{"compound": "Ba6Cm2Mo3O18", "space_group": "P-1", "method": "r²SCAN+U", "formation energy [eV/atom]": -2.88}
{"compound": "BeIr2O4", "space_group": "Pnma", "method": "DFT-HSE06", "magnetic moment [μB/atom]": 0.00}
{"compound": "Cs2RbAl2AsSe3", "space_group": "P2_12_12_1", "method": "DFT-HSE06", "theoretical band gap [eV]": 2.48}
{"compound": "CaLuGaO4", "space_group": "Pnma", "method": "a hybrid's calculation of manganese's light (HSE06 ΔSCF on r²SCAN+U's structure, scaled to measurement)", "energy of Mn²⁺'s emission [eV]": 1.71}
{"compound": "Fe3Pt", "space_group": "Pm-3n", "system": "(110) surface", "method": "r²SCAN+rVV10", "surface energy [J/m2]": 2.61}
{"compound": "Cs2Lu4MgTe8", "space_group": "Pmma", "method": "r²SCAN+rVV10", "bulk modulus [GPa]": 35}
{"compound": "InO(NO3)", "space_group": "Pcca", "method": "G₀W₀@r²SCAN", "theoretical band gap by G0W0 [eV]": 4.39}
{"compound": "Pb2TiGeO6", "space_group": "Fm-3m", "system": "(211) surface", "method": "DFT-r2SCAN", "ionization potential [eV]": 6.16}